Calculated properties

At the PET-OMat-S (machine-learned potential) level, NiCu4Al5 (C2/m) shows a lowest q = 0 optical phonon frequency ν_opt (minus sign if imaginary) of 95.54 cm^-1.
Experimentally, SmCd (Pm-3m) has a volume of 27.44 Å³/atom (diffraction). According to MACE-MPA-0 (machine-learned potential), CsCl-type SmCd (Pm-3m) has a cell volume per atom of 27.8 Å^3/atom.
According to PBEsol, a sheet of Ga2TeSe (-1% uniaxial strain in its plane, at right angles to a shortest lattice vector) (remark: doubtful) has a VBM depth below vacuum of 5.32 eV.
At the MACE-MPA-0 (machine-learned potential) level, InCu7O4 (P2/m) (remark: without LO-TO splitting) shows a highest-frequency Γ mode without LO–TO splitting of 590 cm^-1.
At the PBEsol level, Ca3Zr3Sn2C2 (P-4m2) (+1% biaxial strain in the (100) plane) shows a cell parameter along the c axis of 9.463 Å, a density ρ of 5.212 g/cm³, a mean nearest-neighbour distance of 2.512 Å, a minimum first-shell coordination distance d_min of C of 2.221 Å, a maximum distance from C to its first-shell neighbors of 2.510 Å and a (100) out-of-plane strain of -0.402 %.
According to MACE-MPA-0 (machine-learned potential), AuIn3 (I4/mmm) has a cell volume per atom of 24.2 Å^3/atom.
According to GFN1-xTB (tight binding), GeSi4C5 (P3m1) has an electron band mass of 0.71 m_0.
According to rev-vdW-DF2, SrPt3O6 (Cmmm) (remark: doubtful: it includes the strain energy of another functional's geometry) has a ΔE_f of -1.18 eV atom⁻¹.